Computed values

- antifluorite sodium sulphide [No. 225]: revTPSS bulk elastic modulus 28 GPa; vs experiment: bulk modulus 49.4 GPa (antifluorite, isothermal, literature value used as model input)
- rock-salt SrO [Fm-3m]: r²SCAN, Reuss's bound at 300 K bulk elastic modulus 89 GPa; vs experiment: bulk modulus 84.4 GPa (240 K, from single-crystal elastic constants)
- hexagonal gallium(II) sulfide: MS2 bulk elastic modulus 17 GPa; vs experiment: bulk modulus 37 GPa
- tetragonal CsPb2Br5 [No. 140]: r²SCANh bulk elastic modulus 14 GPa; vs experiment: bulk modulus 11.5 GPa (tetragonal layered, high-pressure diffraction)
- normal spinel magnesium aluminate: revPBE+D3 bulk elastic modulus 188 GPa; vs experiment: bulk modulus 197.9 GPa (spinel, 298 K, adiabatic, from single-crystal constants)
- rock-salt ytterbium telluride: r²SCANh bulk elastic modulus 41 GPa; vs experiment: bulk modulus 46 GPa (298 K)
- delta-molybdenum mononitride [No. 186]: PBE+D3 bulk elastic modulus 355 GPa; vs experiment: bulk modulus 335 GPa (hexagonal delta, powder, synchrotron XRD in diamond-anvil cell)
- rutile-type iron(II) fluoride: rVV10 bulk elastic modulus 103 GPa; vs experiment: bulk modulus 101 GPa (rutile, ultrasonic)
- chalcopyrite copper gallium diselenide: HSEsol bulk elastic modulus 73 GPa; vs experiment: bulk modulus 71 GPa (chalcopyrite)
- alpha-aluminum oxide [No. 167]: PBE0 bulk elastic modulus 258 GPa; vs experiment: bulk modulus 252 GPa (sapphire, 298 K)
- Bi1 La1 Pd1 [No. 216]: LAK bulk elastic modulus 63 GPa
- tetragonal dimolybdenum nitride: optB88-vdW bulk elastic modulus 300 GPa; vs experiment: Mo2N (phase not stated): bulk modulus 301 GPa
- diopside (calcium magnesium metasilicate) [No. 15]: revPBE bulk elastic modulus 88 GPa; vs experiment: bulk modulus 113 GPa (clinopyroxene, elasticity measurement)
- cubic yttria [No. 206]: BLYP bulk elastic modulus 132 GPa; vs experiment: bulk modulus 145 GPa
- chalcopyrite zinc tin arsenide: r²SCAN+rVV10 bulk elastic modulus 65 GPa
- YAB (YAl3(BO3)4) [R32]: B3LYP bulk elastic modulus 196 GPa
- CsCl-type cobalt aluminide: vdW-DF3-opt2 bulk elastic modulus 188 GPa; vs experiment: bulk modulus 162 GPa (CsCl type)
- rock-salt BaSe [Fm-3m]: revPBE+D3 bulk elastic modulus 38 GPa; vs experiment: bulk modulus 36 GPa (rock-salt)
- TbPO4 [I41/amd]: vdW-DF2 bulk elastic modulus 134 GPa
- perovskite europium manganite: DFT-PBEsol bulk elastic modulus 166 GPa; vs experiment: bulk modulus 170 GPa (orthorhombic perovskite, 300 K, synchrotron powder XRD in diamond anvil cell)
- diaspore (AlO(OH)) [Pnma]: r²SCAN+D4 bulk elastic modulus 160 GPa; vs experiment: bulk modulus 145.3 GPa (ultrasonics by Haussühl)
- lanthanum calcium oxyborate [No. 8]: optB86b-vdW bulk elastic modulus 100 GPa
- rhombohedral antimony(III) telluride [No. 166]: r²SCAN+D4 bulk elastic modulus 28 GPa; vs experiment: bulk modulus 44.8 GPa (single crystal)
- tetragonal sodium borohydride [No. 137]: DFT-PBE bulk elastic modulus 19 GPa; vs experiment: bulk modulus 22.2 GPa (tetragonal)
- neodymium hexaboride [No. 221]: rev-vdW-DF2 bulk elastic modulus 178 GPa; vs experiment: bulk modulus 205 GPa (single crystal, 200 K, ultrasonic)
- CsCl-type TmCd: OFR2 bulk elastic modulus 69 GPa
- B2 Hf1 O5 [No. 14]: BLYP bulk elastic modulus 209 GPa; vs experiment: bulk modulus 223 GPa (single crystal, synchrotron single-crystal X-ray diffraction in a diamond anvil cell)
- beryllium silicate [No. 148]: r²SCAN+D3 bulk elastic modulus 194 GPa; vs experiment: bulk modulus 201 GPa (high-pressure X-ray diffraction)
- alpha-bismuth triborate: r²SCANh bulk elastic modulus 53 GPa; vs experiment: bulk modulus 38 GPa (high-pressure powder XRD)
- zircon-type holmium orthovanadate: r²SCAN, Reuss's bound at 300 K bulk elastic modulus 142 GPa; vs experiment: bulk modulus 143 GPa (powder, high-pressure X-ray diffraction in argon)
- Ba2YCu3O7 [Pmmm]: BEEF-vdW, Reuss's bound, as under hydrostatic pressure bulk elastic modulus 97 GPa; vs experiment: bulk modulus 106 GPa (powder, 0 K, ultrasonic pulse-echo)
- PbHfO3 [Pbam]: r²SCAN+D3 bulk elastic modulus 141 GPa; vs experiment: bulk modulus 142 GPa (orthorhombic perovskite)